Computed values

monoclinic ordered Pt$_{2}$Ge$_{0.25}$Si$_{0.75}$ (space group No. 10), +1% (001) biaxial strain | PET-OMAD-S (machine-learned potential) | energy relative to the unstrained structure 2.666 meV per atom | mean biaxial stress (tension positive) 2.707 GPa
CdPbSeTe (space group Pmm2) | DFT (PBE) | lowest zone-centre optic mode frequency (negative when imaginary) 30.28 cm^-1 | average ε$_{∞}$ 8.342 | polarization-averaged long-wavelength refractive index 2.888
rhombohedral Sr$_{2}$HgB$_{2}$O$_{6}$ (space group No. 166) | DFT (PBE) | cell volume per atom 13.6 Å3/atom
cubic CuAuNiGa intermetallic (space group No. 216) | SevenNet-l3i5 (machine-learned potential) (remark: without LO-TO splitting) | highest optical phonon frequency at Γ 162 cm^-1
monoclinic Ta$_{2}$Nb$_{4}$AsP$_{5}$ (space group No. 8) | PET-MAD-S 1.6 (machine-learned potential) | cell volume per atom 16.1 Å3/atom
RuFeCS, isolated sheet | DFT (PBEsol) | average distance from each atom to its closest neighbor 2.050 Å | z$_{max}$ − z$_{min}$ of the atomic positions 4.882 Å | length of lattice vector a 2.776 Å | b 5.210 Å | avg. NN distance at the S site (6 neighbors) 2.484 Å
marcasite-type NiSb$_{2}$, -1.5% (010) biaxial strain | PET-MAD-S 1.6 (machine-learned potential) | energy relative to the unstrained structure 4.881 meV per atom | mean biaxial stress (tension positive) -2.491 GPa
In3P2As (space group P3m1), P3m1 order with 17% unlike pairs | DFT (PBE) (remark: doubtful: it includes the strain energy of another functional's geometry) | total energy with respect to the P3m1 configuration with 33% unlike-atom pairs -0.729 meV per atom
tin selenide SnSe$_{2}$, isolated sheet, strained +2% along both in-plane axes | SevenNet-0 (machine-learned potential) | energy relative to the unstrained structure 5.669 meV per atom | average in-plane stress (tensile positive) 1.002 N/m
η-AuSn$_{4}$ (space group No. 68), -0.75% (001) biaxial strain | PET-OMAD-S (machine-learned potential) | energy relative to the unstrained structure 0.723 meV per atom | mean biaxial stress (tension positive) -0.638 GPa
tetragonal titanium niobium carbide TiNbC$_{2}$ (space group No. 123) | PET-OMAD-S (machine-learned potential) | elastic modulus C$_{44}$ 125.3 GPa | Poisson's ratio (Hill) 0.242 | polycrystalline longitudinal elastic wave velocity v$_{l}$ 8.479 km s⁻¹ | shear sound speed (polycrystalline) 4.944 km s⁻¹ | elastic-constant Debye temperature T$_{D}$ 745.9 K
monoclinic ordered Ga$_{0.625}$Al$_{0.375}$N (space group No. 8) | MACE-MPA-0 (machine-learned potential) | cell volume per atom 11.3 Å3/atom
ZrMoN2 (space group P-6m2) | MACE-MPA-0 (machine-learned potential) | cell volume per atom 11.2 Å3/atom
AlB2-type TaB2 (space group P6/mmm) | r2SCAN meta-GGA | cell volume per atom 9.1 Å3/atom [lab value: volume 8.81 Å³/atom (diffraction)]
wurtzite GaP (space group No. 186), +1% (0001) biaxial strain | GW (G0W0 from PBE) | calculated direct band gap 1.721 eV [lab value: GaP (P63mc): band gap 2.19 eV (nanostructure, film, 10 K, photoluminescence excitation)]
galena (PbS) (space group Fm-3m) | DFT (PBEsol) | cell volume per atom 25.6 Å3/atom [lab value: volume 25.86 Å³/atom (120 K, diffraction)]
orthorhombic ordered Ge$_{0.375}$Si$_{0.625}$ (space group No. 38) | DFT-LDA (remark: without LO-TO splitting) | highest optical phonon frequency at Γ 489 cm^-1
Pb3Si (space group P3m1) | RPBE | electronic DOS in a window of about ±0.2 eV centered on the Fermi energy 0.439 states/eV per atom
MnCr2O4 (space group F-43m), on the lattice of MnAl2O4 | DFT (PBEsol) | largest local magnetic moment (spin contribution) 4.251 Bohr magnetons
cubic manganese cobalt germanide MnCo$_{2}$Ge (space group No. 225), in the MnCo$_{2}$Si lattice | r2SCAN meta-GGA | magnetization M 1.25 μB per atom [lab value: unstrained MnCo2Ge (Fm-3m): saturation moment per atom 1.25 μB (polycrystal, 4.2 K, magnetisation at 70 kOe)]
orthorhombic TaMoCo$_{4}$Ni$_{2}$ intermetallic (space group No. 38), -0.8% (010) biaxial strain | PET-OMat-S (machine-learned potential) | energy relative to the unstrained structure 1.970 meV per atom | mean biaxial stress (tension positive) -3.376 GPa
Au4SbAs (space group P4mm), on the lattice of Cu4SbAs | DFT (PBE) | calculated band-gap energy 0.00 eV
monoclinic ordered CdSe$_{0.4}$Te$_{0.6}$ (space group No. 8) | DFT (PBEsol) | formation energy from the elements -0.44 eV per atom
Hf2ZrTiO8 (space group Cmmm) | r2SCAN meta-GGA | formation energy from the elements -3.70 eV per atom
tetragonal FePt$_{3}$ intermetallic (space group No. 123) | SevenNet-l3i5 (machine-learned potential) | cell volume per atom 14.8 Å3/atom [lab value: FePt3 (Pm-3m): volume 14.42 Å³/atom (diffraction)]
SiC (space group P3m1) | PET-OMAD-S (machine-learned potential) | compression modulus 213 GPa [lab value: SiC (phase not stated): bulk modulus 221.14 GPa (ceramic, 298 K, hot-pressed)]
hexagonal Ru$_{6}$GeSi$_{2}$ (space group No. 189) | DFT (PBE) | mass per unit volume 9.713 g/cm^3 | average distance from each atom to its closest neighbor 2.396 Å | length of lattice vector a 6.126 Å | lattice constant c 3.868 Å | d$_{avg}$ (Ru site to first-shell neighbours) 2.720 Å
Ta2O5 (space group P-1) | DFT (PBEsol) | mass per unit volume 7.570 g/cm^3 | average distance from each atom to its closest neighbor 1.919 Å | length of lattice vector a 3.848 Å | b 3.876 Å | lattice constant c 6.778 Å | d$_{avg}$ (Ta site to first-shell neighbours) 1.948 Å [lab value: Ta2O5 (phase not stated): density 8.2 g/cm³ (given as specific gravity)]
hexagonal tungsten nitride WN (space group No. 186) | DFT (PBE) | formation energy from the elements -0.38 eV per atom [lab value: WN (δ, WC-type, P-6m2): formation enthalpy -24.5 kJ/mol (298 K)]
MgZn2O3 (space group P63mc) | DFT-LDA (remark: doubtful: it includes the strain energy of another functional's geometry) | ΔE (vs. P3m1 phase) -0.10 meV per atom
monoclinic cesium rubidium iron oxide CsRb$_{3}$Fe$_{2}$O$_{5}$ (space group No. 15) | r2SCAN meta-GGA | largest local magnetic moment (spin contribution) 3.840 Bohr magnetons
trigonal Mg$_{3}$S$_{2}$Se (space group No. 164), -1% (11$\bar{2}$0) biaxial strain | DFT-LDA | strain perpendicular to the (11$\bar{2}$0) plane 0.594 %